Simulation summary

- bonshtedtite (sodium iron carbonate phosphate): r2SCAN+U modulus of rigidity (G) 19 GPa, elastic modulus (E) 52 GPa
- CuBeGaSe3 in Cc: r2SCAN+rVV10 modulus of rigidity (G) 38 GPa, elastic modulus (E) 98 GPa
- Y2O2(O2) in C2/m: DFT (r2SCAN) modulus of rigidity (G) 48 GPa, elastic modulus (E) 131 GPa
- HfPdH in P4/nmm: DFT (r2SCAN) modulus of rigidity (G) 56 GPa, elastic modulus (E) 150 GPa
- Y3Ni in Pnma: DFT (r2SCAN) modulus of rigidity (G) 20 GPa, elastic modulus (E) 52 GPa
- In3Te in R-3m: r2SCAN+rVV10 modulus of rigidity (G) 19 GPa, elastic modulus (E) 49 GPa
- double perovskite Ca2ScNbO6: DFT (r2SCAN) modulus of rigidity (G) 96 GPa, elastic modulus (E) 241 GPa
- MnZnGe in P4/nmm: DFT (r2SCAN) modulus of rigidity (G) 43 GPa, elastic modulus (E) 106 GPa
- ilmenite-type potassium metaantimonate: DFT (r2SCAN) modulus of rigidity (G) 36.9 GPa, elastic modulus (E) 95.5 GPa
- Fe3Sn in Pm-3m: DFT (r2SCAN) modulus of rigidity (G) 66 GPa, elastic modulus (E) 171 GPa
- Cs4SiS4 in P42/nmc: DFT (r2SCAN) modulus of rigidity (G) 6 GPa, elastic modulus (E) 17 GPa
- monoclinic gallium sesquiselenide: DFT (r2SCAN) modulus of rigidity (G) 23 GPa, elastic modulus (E) 57 GPa; vs experimental value: Ga2Se3 (F-43m): Young's modulus 60.5 GPa (Berkovich nanoindentation)
- Li3Zn2SbO6 in C2/m: DFT (r2SCAN) modulus of rigidity (G) 61 GPa, elastic modulus (E) 155 GPa
- Li4Sn3V5O16 in P1: r2SCAN+U+rVV10 modulus of rigidity (G) 65 GPa, elastic modulus (E) 170 GPa
- CsSe4 in Pbcm: r2SCAN+rVV10 modulus of rigidity (G) 6 GPa, elastic modulus (E) 16 GPa
- Rb3Au2Br in I4/mmm: DFT (r2SCAN) modulus of rigidity (G) 6 GPa, elastic modulus (E) 15 GPa
- B4C (tetraboron carbide) in Cm: DFT (r2SCAN) modulus of rigidity (G) 212 GPa, elastic modulus (E) 495 GPa; vs experimental value: B4C (R-3m): shear modulus 188 GPa (ceramic, hot pressed, 21.7 wt% C); B4C (rhombohedral, R-3m): Young's modulus 441 GPa (293 K)
- GdH2 in Fm-3m: DFT (r2SCAN) modulus of rigidity (G) 51 GPa, elastic modulus (E) 127 GPa
- NiV2O6 in P-1: r2SCAN+U modulus of rigidity (G) 61.1 GPa, elastic modulus (E) 154 GPa
- β-Mg3As2 in P-3m1: DFT (r2SCAN) modulus of rigidity (G) 26 GPa, elastic modulus (E) 69 GPa
- KGa3 in I-4m2: DFT (r2SCAN) modulus of rigidity (G) 25 GPa, elastic modulus (E) 62 GPa
- TaCo2Al5 in I4/mmm: DFT (r2SCAN) modulus of rigidity (G) 117 GPa, elastic modulus (E) 283 GPa
- BP4S3Br3 in P21/m: r2SCAN+D4 modulus of rigidity (G) 8 GPa, elastic modulus (E) 19 GPa
- TiNb2C3 in C2/m: DFT (r2SCAN) modulus of rigidity (G) 212 GPa, elastic modulus (E) 514 GPa
- Sc3Se2 in Pnma: DFT (r2SCAN) modulus of rigidity (G) 59 GPa, elastic modulus (E) 144 GPa
- ordered Ba0.5Sr0.5Al2O4 in Imm2: DFT (r2SCAN) modulus of rigidity (G) 53 GPa, elastic modulus (E) 133 GPa
- Mn2VGe in Fm-3m: DFT (r2SCAN) modulus of rigidity (G) 46 GPa, elastic modulus (E) 122 GPa
- Cu2GeTeSe2 in Imm2: DFT (r2SCAN) modulus of rigidity (G) 29 GPa, elastic modulus (E) 75 GPa
- Sr3Ni2O5 in Immm: DFT (r2SCAN) modulus of rigidity (G) 76 GPa, elastic modulus (E) 189 GPa
- CaNi4B4 in P42/n: DFT (r2SCAN) modulus of rigidity (G) 79 GPa, elastic modulus (E) 209 GPa
- RbScO2 in P63/mmc: DFT (r2SCAN) modulus of rigidity (G) 63 GPa, elastic modulus (E) 158 GPa
- Cs2Ba(SeO3)2 in R-3m: DFT (r2SCAN) modulus of rigidity (G) 12 GPa, elastic modulus (E) 32 GPa